Simulation summary

- D03 Fe3Ga (Fm-3m): r2SCAN+D4 lattice constant a 5.775 Å [experiment: a = 5.812 Å]
- hexagonal CrH (P63/mmc): vdW-DF3-opt2 net moment 0.00 μB per atom
- antifluorite potassium telluride: revTPSS energy of formation -1.08 eV per atom
- manganese phosphorus triselenide (MnPSe<sub>3</sub>) (R-3): PBEsol lattice constant a 6.270 Å, lattice constant c 20.085 Å [experiment: a = 6.394, c = 20.019 Å (100 K)]
- GdIn3 (Pm-3m): vdW-DF3-opt2 (remark: in its own antiferromagnetic order) net moment 0.00 μB per atom
- rock-salt TiN (Fm-3m): B3LYP bulk modulus 292 GPa [experiment: bulk modulus 270 GPa (polycrystal, 298 K)]
- BBr<sub>3</sub>O<sub>7</sub>Pb<sub>7</sub> (C2/c), based on the r2SCAN crystal structure: HSE06 computed band gap 2.82 eV
- beta-digallium triselenide (Cc): PBE+D3 volume 24.6 Å³ per atom [experiment: volume 24.56 Å³/atom (diffraction)]